Computed values

Within r2SCAN+rVV10, CuLaBaTe₃(130) surface in #63 is found to have an ionization energy of 4.29 eV.
Within r2SCAN+rVV10, In₁₅AgSe₁₆S₈ in #1 is found to have a bulk modulus of 16 GPa.
OsS2 in Pnnm was studied in r2SCAN, where its volume equals 15.5 Å³ per atom. Experiment gives OsS2 (Pa-3) a volume of 14.79 Å³/atom (diffraction).
CaCs₂H₄ in #139 was studied in HSE06, where its theoretical band gap equals 4.07 eV.
Within r2SCAN, a neutral missing Cu atom in In₂ZnCu₂S₅ in #8 is found to have a change of the net moment by a vacancy of 0.11 μB.
IrTa₈ in #148 was studied in r2SCAN, where its magnetic moment equals 0.00 μB per atom.
Within r2SCAN, Nb₃Si in #82 is found to have a formation energy of -0.45 eV per atom.
hexagonal FeNaCs₂F₆ was studied in r2SCAN+U, where its shear modulus equals 20 GPa and its Young's modulus equals 50 GPa.
Within r2SCAN+U+rVV10, MgSc2O4 in Fd-3m is found to have a density of 3.56 g/cm³.
Within r2SCAN, GaMn₅(11-1) surface in #12 is found to have a work function of 3.81 eV.
Within HSE06, HgCd3Te4 in P-4m2 is found to have a theoretical least direct gap of 1.11 eV. In the lab, Cd0.75Hg0.25Te (alloy, F-43m) shows an optical gap of 1.15 eV (film, electrodeposited as x = 0.72, annealed at 300 C with Hg loss, optical absorption).
VTi₂C₃ in #62 was studied in r2SCAN, where its theoretical band gap equals 0.00 eV.
Within r2SCAN, Zr₅FeBa₂₄O₃₆(11-1) surface in #1 is found to have a surface energy of 0.72 J/m².
Within r2SCANh, PdSr₃Sb₂ in #62 is found to have a volume of 32.1 Å³ per atom.
CaY2O4 in Pnma was studied in r2SCAN (remark: without LO-TO splitting), where its highest zone-center phonon equals 650 cm⁻¹.
LaMnSbO6 in P312 was studied in HSE06, where its theoretical band gap equals 4.41 eV.
Within r2SCAN, Ti₂Sc₂N₃ in #12 (anion: N) is found to have an energy of hydrolysis to NH3 of -3.57 eV per H₂O.
SnLi₂S₃ in #15 was studied in the study of doping limits (r2SCAN+rVV10, against HSE06's band edges), where its n-type doping limit below the conduction-band bottom equals 0.00 eV, its p-type doping limit above the valence-band top equals 0.78 eV and its higher doping limit equals 0.78 eV.
InBiS₂ in #166 was studied in HSE06, where its theoretical band gap equals 0.24 eV.
Within spin-polarised G₀W₀@r2SCAN (with PBEsol+U's spin-orbit coupling added), LiLa2FeO6 in R-3 (start: r²SCAN) is found to have a band gap by G0W0 from r2SCAN with spin-orbit coupling of 2.44 eV, a splitting of the conduction edge between the spins by G0W0 from r2SCAN with spin-orbit coupling of 0.00 eV and a margin from the conduction edge up to the lowest empty d level by G0W0 from r2SCAN with spin-orbit coupling of 0.00 eV.
TaHf₄N₄(100) surface in #87 was studied in LDA, where its surface energy equals 2.75 J/m².
Within r2SCAN, CuBaSi in #198 is found to have a magnetic moment of 0.00 μB per atom.
Within r2SCAN+rVV10, AlCuTeS(102) surface in #24 is found to have a surface energy of 0.57 J/m².
Within r2SCAN, Y2Ni2Cu in Immm is found to have a formation energy of -0.34 eV per atom.
Within r2SCAN, against HSE06's band edges, Sn on Ta's site in BaTa6O16 in Amm2 is found to have a defect's acceptor level, above the valence-band top of 0.41 eV and a defect's deepest level, from the nearer band edge of 0.41 eV.
Ag₂PtY₃(213) surface in #123 was studied in r2SCAN, where its surface energy equals 1.13 J/m².
Ti₁₀Ge₃Si₃ in #189 was studied in r2SCAN, where its bulk modulus equals 143 GPa.
Cu2CdSnTe3Se in Cm was studied in r2SCAN+rVV10, where its shear modulus equals 21 GPa and its Young's modulus equals 55 GPa.
Cr on Zr's site in Zr2ON2 in C2/m was studied in r2SCAN, against HSE06's band edges, where its defect's donor level, below the conduction-band bottom equals 1.59 eV, its defect's acceptor level, above the valence-band top equals 1.61 eV and its defect's deepest level, from the nearer band edge equals 1.30 eV.
AgRh₂₃Nb₈ in #123 was studied in r2SCAN, where its density equals 11.48 g/cm³, its energy above competing phases equals 34 meV/atom, its cohesive energy equals 6.13 eV/atom and its states at Fermi level equals 0.56 per eV per atom.
Ga₄Co₃Mn in #123 was studied in r2SCAN, where its elongation of the equilibrium shape equals 1, its flatness of the equilibrium shape equals 1.04, its mean surface energy of the equilibrium shape equals 1.443 J/m², its formation energy of a 5 nm particle equals -0.036 eV per atom and its sphericity of the equilibrium shape equals 0.92.
Lu₂Si₂O₇ in #96 was studied in r2SCAN, where its magnetic moment equals 0.00 μB per atom.